DFT results

InGaAlSb₃ (space group Cm, no. 8) by r²SCAN => volume 31 Å³/atom
Cs₂MgI₂Cl₂ (space group I4/mmm, no. 139) by PET-OMAD-S (machine-learned potential) => volume 36 Å³/atom
In₂SnI₄ (space group C2/m, no. 12), at 1.5 GPa by r²SCAN => volume 37 Å³/atom
K₂LiScI₆ (space group I4/m, no. 87) by PET-OMat-S (machine-learned potential) => highest zone-centre vibration of the computed cell 210.5 cm⁻¹
MgMoN₂ (space group P6₃/mmc, no. 194), +4.5% biaxial strain in the (10-10) plane by rev-vdW-DF2 => volume 10 Å³/atom; vs experiment: unstrained MgMoN2 (P63/mmc): volume = 9.68 Å³/atom (298 K, diffraction)
CaAuAs (space group Cmc21) by r²SCAN (remark: doubtful) => volume 22 Å³/atom
Ta3MoSi2C2 (space group P3m1), on the lattice of Ta3MoGa2C2 by r²SCAN => density of states within about 0.2 eV of the Fermi level 0.485 states/eV per atom
Zn₂CdHgS₃Se (space group Pm, no. 6), +1.2% biaxial strain in the (001) plane by evGW0@r²SCAN => theoretical smallest direct gap 1.607 eV
CsCl-type RhAl, -3% biaxial strain in the (110) plane, other dimensions held by r²SCAN (remark: without LO-TO splitting) => top optical phonon 352 cm-1
Ca₂Zn₃Se₄Te (space group Imm2, no. 44) by r²SCAN => mean electron mass 0.20 m_e
BaMgGa₃ (space group F222, no. 22) by HSE => theoretical band gap 0.0 eV
In₂Al₂PN₃ (space group P3m1, no. 156) by PET-OMAD-S (machine-learned potential) => energy of formation -0.4 eV/atom
MgPd₅ (space group Cmmm, no. 65), +2.4% biaxial strain in the (001) plane by DFT-LDA => theoretical band gap 0.0 eV
Hg₃SSe₂ (space group Cc, no. 9) by HSE => energy of formation -0.3 eV/atom
ScHf₂N₂ (space group Immm, no. 71) by HSE => theoretical band gap 0.0 eV
Ca₄BiTeSBr (space group I4̄m2, no. 119) by rVV10 => energy of mixing from Ca4BiTe2Br and Ca4BiS2Br in the I4/mmm structure 2.288 meV/atom
RuCu₈ (space group I4/mmm, no. 139), at 9 GPa by r²SCAN (remark: without LO-TO splitting) => top optical phonon 261 cm-1
Na₂ThP₂ (space group P3̄m1, no. 164) by RS-DDH => theoretical smallest direct gap 2.331 eV
AuCuGa₂O₄ (space group P6̄m2, no. 187) by HSE => theoretical smallest direct gap 2.946 eV
InGaBP3 (space group P3m1), -3% uniaxial strain along [0001], other dimensions held by WC (remark: doubtful: the gap is so narrow that the bands may be crossed or inverted) => theoretical smallest direct gap 0.167 eV
WPd3In2 (space group P4/mmm) by GGA-PBEsol (remark: without LO-TO splitting) => top optical phonon 181 cm-1
Ca₂LaC₂ (space group R3̄m, no. 166) by r²SCAN+D3(BJ) => lowest optical phonon at the zone centre (negative if imaginary) -31.81 cm⁻¹
LaLuY₂O₆ (space group Pm, no. 6) by GGA-PBEsol => volume 14 Å³/atom
BiN₂F₅ (space group Immm, no. 71), +2.4% shear strain between [010] and [100] by mBJ => theoretical smallest direct gap 4.509 eV
CrNi₂Pd (space group P4/mmm, no. 123) by GGA-PBEsol => volume 12 Å³/atom
Hf₂ZrRuN₄ (space group P6̄m2, no. 187) by r²SCAN => density of states within about 0.2 eV of the Fermi level 0.523 states/eV per atom
RbBiS₂ (space group R3m, no. 160) by RPA@r²SCAN => energy of formation -1.0 eV/atom
Al₅P₂As₃ (space group I4̄m2, no. 119), +1% biaxial strain in the (110) plane by PBE0 => theoretical smallest direct gap 2.888 eV
Sc₃NiIn₂ (space group P4/mmm, no. 123) by PET-OMat-S (machine-learned potential) (remark: without LO-TO splitting) => top optical phonon 255 cm-1
L12 CrNi₃ (space group Pm3̄m, no. 221), +2% uniaxial strain along [001], other dimensions held by HSE => net moment 1.3 μB/atom
TiAu₂ (space group I4/mmm, no. 139) by TM => density of states within about 0.2 eV of the Fermi level 0.503 states/eV per atom, mean Fermi velocity 2.680 10⁵ m/s, spin polarisation near the Fermi level 41.89 %, largest spin moment on one atom 0.317 μB
orthorhombic CsPbBr₃, +1.6% uniaxial strain along [010] by GGA-PBEsol => lowest optical phonon at the zone centre (negative if imaginary) 18.72 cm⁻¹, mean electronic relative permittivity 4.082, long-wavelength refractive index (mean over directions) 2.020